Calculated properties

According to hybrid DFT (HSE06), BaDyCuTe3 [Cmcm] (remark: 4f levels left out) has a computed VBM–CBM gap of 1.11 eV. According to hybrid DFT (HSE06), AgHg2BS4 [Pmn21] has a computed VBM–CBM gap of 1.64 eV. Measurements on BiGaTeO6 (P312) find a band gap of 3.49 eV (298 K, UV-vis diffuse reflectance). At the hybrid DFT (HSE06) level, BiGaTeO6 [P-31c] shows a computed VBM–CBM gap of 3.62 eV. According to r2SCAN+rVV10, Ga2TeSe2 [I41md] has a computed VBM–CBM gap of 2.02 eV.